Calculated properties

Compound & Symmetry & Case & Functional & Remark & Result & experiment \\
\hline
monoclinic LaN$_{2}$Y & No. 12 & - & DFT (PBE) & - & theoretical band gap E$_{g}$ 0.2 eV & - \\
Ta4Nb3C7 & R3m & +2% biaxial strain in the (0001) plane & DFT (PBEsol) & - & DOS within ~0.4 eV of E$_{F}$ 0.337 states/eV per atom; strain energy E$_{s}$ 16.59 meV/atom; average in-plane stress (tensile positive) 11.78 GPa & - \\
orthorhombic CrNbO$_{4}$ & No. 31 & - & AM05 & - & net spin moment 0.5 μ_B/atom & - \\
monoclinic GeSi$_{7}$Sn$_{4}$ & No. 6 & (001) in-plane biaxial strain of -3%, no out-of-plane cell relaxation & DFT (PBEsol) & - & strain energy E$_{s}$ 26.44 meV/atom; average in-plane stress (tensile positive) -6.015 GPa & - \\
cubic CuInPbPt & No. 216 & - & SCAN & - & DOS within ~0.2 eV of E$_{F}$ 0.545 states/eV per atom; mean Fermi velocity ⟨v$_{F}$⟩ 7.366 10⁵ m/s & - \\
orthorhombic CeEu$_{3}$O$_{4}$ & No. 38 & pressure: 15 GPa & hybrid DFT (HSE06) & - & largest atomic spin magnetic moment 6.531 μ_B & - \\
As$_{2}$Se$_{3}$ & - & free-standing 2D crystal & vdW-DF2 & - & valence band maximum below the vacuum level 5.5 eV & - \\
cubic AlMo$_{6}$Ti & No. 200 & -3% strain applied along the [111] axis & DFT (PBE) & - & a 4.991 Å; density 8.696 g/cc; average distance from each atom to its closest neighbor 2.561 Å; minimum first-shell distance around Al 2.762 Å; maximum first-shell bond length around aluminum 2.819 Å; avg. transverse strain ε$_{T}$ 1.094 % & - \\
tetragonal FeRuSi$_{4}$ & No. 123 & - & DFT (PBE) & - & formation energy per atom -0.3 eV atom⁻¹ & - \\
R8 Ge & No. 148 & biaxially strained by -2.25% in the (11$\bar{2}$0) plane & PET-OMat-S (machine-learned potential) & - & strain energy E$_{s}$ 7.635 meV/atom; average in-plane stress (tensile positive) -2.571 GPa & - \\
orthorhombic BiO$_{4}$V & No. 65 & - & SevenNet-l3i5 (machine-learned potential) & without LO-TO splitting & highest phonon wavenumber at q = 0 (without LO–TO splitting) 541 cm^-1 & BiO4V (C2/c): highest zone-centre phonon 820 cm⁻¹ (powder, symmetric V-O stretching, Raman-active modes only, Raman spectroscopy) \\
tetragonal CaHf$_{2}$O$_{6}$Pb & No. 123 & - & DFT (r2SCAN) & - & density 8.400 g/cc; average distance from each atom to its closest neighbor 2.212 Å; a 4.105 Å; average of the 6 shortest interatomic distances from the Hf site 2.053 Å & - \\
orthorhombic AuBr$_{6}$Cs$_{2}$In & No. 31 & - & r²SCAN+rVV10 & - & theoretical smallest valence-to-conduction band gap at the same k-point 0.820 eV & - \\
rhombohedral O$_{8}$SiSn$_{3}$ & No. 148 & biaxially strained by -0.5% in the (0001) plane & rigid-ion Morse (force field) & - & average volume per atom 10 Å3/atom & - \\
tetragonal perovskite BaO$_{3}$Ti & - & +2.4% strain applied along the [110] axis & HSEsol & - & theoretical band gap E$_{g}$ 3.1 eV & unstrained BaO3Ti (tetragonal, P4mm): band gap 3.2 eV \\
cubic perovskite AlO$_{3}$Y & - & - & MACE-MPA-0 (machine-learned potential) & - & aggregate compressional wave velocity V$_{P}$ 8.245 km/s; transverse wave speed c$_{T}$ in a polycrystalline solid 4.905 km/s; θ$_{D}$^el 744.9 K & AlO3Y (Pnma): longitudinal speed of sound 8.13 km/s (at room temperature, from the elastic moduli and density); AlO3Y (perovskite structure, Pnma): transverse speed of sound 4.57 km/s (polycrystal) \\